* Mn₂Hf (space group R3̄m): r²SCAN volume 15.6 Å³/atom; vs measured: Mn2Hf (P63/mmc): volume = 14.79 Å³/atom (diffraction)
* fcc CoH, double counting: fixed, kelvin: 600: PBEsol+DMFT at 600 K with a fixed double counting, paramagnetic paramagnet's gap by DMFT 0.0 eV, paramagnet's largest lasting local moment along one axis by DMFT 1.30 μB, largest instantaneous local moment along one axis by DMFT 1.70 μB
* V₂TiGe (space group P4₂/mmc): r²SCAN volume 14.6 Å³/atom
* Ni₂Ba₂TeIO₁₂ (space group C2): r²SCAN+U density 5.29 g/cm³
* ZrSbAs (space group P4/nmm): r²SCAN+rVV10 volume 21.4 Å³/atom
* Mg₃CuSbF₅ (space group P2₁): r²SCAN+rVV10 density 4.41 g/cm³, energy above competing phases 66 meV/atom
* Zr₃O (space group R3̄c), (0001) slab: r²SCAN surface energy 1.94 J/m2
* Be₂Zn₃SiP₂Se₄ (space group Cm): r²SCAN shear modulus 43 GPa, Young's modulus 109 GPa
* V₃Ca₄O₇ (space group R3̄): HSE largest atomic moment 2.24 μB, magnetisation 0.00 T, lead of parallel spins over the best other order -113 meV per magnetic atom
* Ta₆Ti₈N₁₁ (space group R3̄m): r²SCAN shear modulus 151 GPa, Young's modulus 386 GPa
* Be₂OCN₂ (space group P4̄m2): r²SCAN+rVV10 formation energy -1.35 eV/atom
* CuOHBr (space group I4/mmm): r²SCAN+rVV10 (remark: the magnetic order is undecided) net magnetic moment 0.20 μB/atom